{"formula": "Fe₂Pt", "sg": "P-3m1, #164", "xc": "DFT-PBE", "density of states within about 0.2 eV of the Fermi level [states/eV per atom]": 1.014, "mean Fermi velocity [10⁵ m/s]": 3.092, "spin polarisation near the Fermi level [%]": -64.95, "largest spin moment on one atom [μB]": 2.794}
{"formula": "In2AlAsSb2", "sg": "Imm2", "case": "-4.5% biaxial strain in the (001) plane", "xc": "SevenNet-0 (machine-learned potential)", "lowest optical phonon at the zone centre (negative if imaginary) [cm⁻¹]": 37.71}
{"formula": "NiO", "sg": "Fm-3m, #225", "xc": "LDA (VWN)", "remark": "not the ground state", "density of states within about 0.2 eV of the Fermi level [states/eV per atom]": 0.995, "mean Fermi velocity [10⁵ m/s]": 3.992, "largest spin moment on one atom [μB]": 0.000, "experimental value": "ordered moment 2 μB (for Ni, bulk)"}
{"formula": "CdZnSeTe", "sg": "R3m", "xc": "HSE06+D3(BJ)-ATM", "computed band gap [eV]": 1.54}
{"formula": "LaKTe₂", "sg": "R-3m, #166", "case": "ε_[1-100] = +3%, uniaxial", "xc": "HSE06@PBE", "computed band gap [eV]": 2.25}
{"formula": "YSbTe₄", "sg": "P-6m2, #187", "case": "pressure: 4.5 GPa", "xc": "rev-vdW-DF2", "density of states within about 0.2 eV of the Fermi level [states/eV per atom]": 0.611}
{"formula": "SnZnCdO₄", "sg": "Pmma, #51", "case": "(001) in-plane biaxial strain of +1.6%", "xc": "vdW-DF-cx", "computed smallest direct gap [eV]": 0.428}
{"formula": "Hf₂Ba₂P₃Cl₃", "sg": "P-6m2, #187", "case": "(0001) in-plane biaxial strain of -1.5%", "xc": "DFT-PBEsol", "density of states within about 0.2 eV of the Fermi level [states/eV per atom]": 0.270, "energy relative to the unstrained cell [meV/atom]": 3.260, "mean in-plane stress, positive in tension [GPa]": -1.275}
{"formula": "GaAlO3", "sg": "Cm", "xc": "LAK", "computed band gap [eV]": 4.27, "experimental value": "GaAlO3 (alloy, R-3c): band gap 6.45 eV (film, XPS energy-loss onset)"}
{"formula": "NbLuO₄", "sg": "P-4m2, #115", "case": "pressure: 2.5 GPa", "xc": "DFT (r2SCAN)", "lattice constant a [Å]": 3.539, "lattice constant c [Å]": 5.302, "density [g/cm³]": 8.297, "mean distance to the nearest neighbour [Å]": 2.069, "shortest distance from O to its first shell of neighbours [Å]": 2.004, "longest distance from O to its first shell of neighbours [Å]": 2.556}
{"formula": "Lu₂AgGe₂", "sg": "P4/mbm, #127", "xc": "DFT-PBE", "volume [Å³ per atom]": 20.8}
{"formula": "ThCr2Si2-type Pd₂BaAs₂", "case": "I4/mmm before relaxation", "xc": "MS2", "remark": "doubtful: it includes the strain energy of another functional's geometry", "formation energy [eV per atom]": -0.76}
{"formula": "Al₃GaN₄", "sg": "Pm, #6", "case": "(001) in-plane biaxial strain of +0.75%", "xc": "SevenNet-0 (machine-learned potential)", "volume [Å³ per atom]": 11.0}
{"formula": "GaIn₃Te₂Se₂", "sg": "C2, #5", "xc": "DFT-PBEsol", "volume [Å³ per atom]": 27.8}
{"formula": "ZnHgFeCr", "sg": "P4mm, #99", "case": "pressure: 8 GPa", "xc": "DFT-PBEsol", "remark": "not the ground state", "magnetic moment [μB per atom]": 1.30}
{"formula": "Ru4Ni4Ge3Si5", "sg": "Pm", "xc": "DFT-PBEsol", "computed band gap [eV]": 0.00}
{"formula": "Ga₂CdO₄", "sg": "R3m, #160", "xc": "GFN1-xTB (tight binding)", "remark": "without LO-TO splitting", "highest zone-center phonon [cm⁻¹]": 592}
{"formula": "Mg3Al4", "sg": "C2/m", "case": "-1% biaxial strain in the (001) plane", "xc": "DFT (LDA)", "lattice constant a [Å]": 9.682, "lattice constant b [Å]": 2.915, "lattice constant c [Å]": 8.897, "density [g/cm³]": 2.402, "mean distance to the nearest neighbour [Å]": 2.893, "shortest distance from Al to its first shell of neighbours [Å]": 2.875}
{"formula": "InSbSe₂Te", "sg": "R3m, #160", "case": "(0001) in-plane biaxial strain of +2%", "xc": "GW (G0W0@PBE)", "remark": "doubtful: the step to a band edge, which was taken from another method's bands, may not hold here", "computed band gap [eV]": 0.35}
{"formula": "InAlGa₆P₈", "sg": "Pm, #6", "case": "ε_[010] = +1.6%, uniaxial", "xc": "CHGNet 0.3.0+D3(BJ) (machine-learned potential)", "volume [Å³ per atom]": 20.7}
{"formula": "TiNiGe", "sg": "P4/nmm", "xc": "MACE-MPA-0 (machine-learned potential)", "volume [Å³ per atom]": 14.2}
{"formula": "Co₃Sr₂BaO₆", "sg": "C2, #5", "xc": "DFT (LDA)", "remark": "doubtful", "density of states within about 0.4 eV of the Fermi level [states/eV per atom]": 0.668}
{"formula": "NbWS2Se2", "sg": "Pm", "case": "-0.75% uniaxial strain along [010]", "xc": "GFN1-xTB (tight binding)", "volume [Å³ per atom]": 17.4}
{"formula": "Zn₂SrBaO₂S₂", "sg": "Amm2, #38", "case": "(001) in-plane biaxial strain of -2.25%", "xc": "DFT-PBEsol", "longest distance from O to its first shell of neighbours [Å]": 1.967, "strain normal to the (001) plane [%]": 1.980}
{"formula": "fluorite-type CoSi2", "sg": "Fm-3m", "case": "-1% biaxial strain in the (001) plane", "xc": "SevenNet-l3i5 (machine-learned potential)", "energy relative to the unstrained cell [meV/atom]": 0.589, "mean in-plane stress, positive in tension [GPa]": -0.689}
{"formula": "L12 Pd₃Fe", "xc": "DFT-PBE", "density of states at the Fermi level [states/eV per atom]": 0.654, "mean Fermi velocity [10⁵ m/s]": 3.274, "spin polarisation near the Fermi level [%]": -44.46, "largest spin moment on one atom [μB]": 3.621, "experimental value": "ordered moment 2.73 μB (ordered AuCu3 type, for Fe)"}
{"formula": "Bi2TeSe", "sg": "R-3m", "xc": "DFT-PBEsol", "lattice constant a [Å]": 4.670, "lattice constant c [Å]": 18.68, "density [g/cm³]": 8.817, "mean distance to the nearest neighbour [Å]": 3.074}
{"formula": "Ta₄C₃Si", "sg": "P6₃/mmc, #194", "xc": "DFT-PBEsol", "volume [Å³ per atom]": 12.2}
{"formula": "TiWSe₄", "sg": "P-6m2, #187", "xc": "DFT (r2SCAN)", "remark": "doubtful: it includes the strain energy of another functional's geometry", "formation energy [eV per atom]": -0.87}
{"formula": "Ti₂SrBaO₆", "sg": "P4mm, #99", "case": "(001) in-plane biaxial strain of -0.8%", "xc": "DFT-PBE", "volume [Å³ per atom]": 12.8}
{"formula": "ZrHfO₄", "sg": "P-4m2, #115", "xc": "vdW-DF2", "computed band gap [eV]": 4.22}
{"formula": "Al₃BiO₆", "sg": "Cm, #8", "xc": "DFT-PBEsol", "remark": "doubtful: it includes the strain energy of another functional's geometry", "formation energy [eV per atom]": -2.39}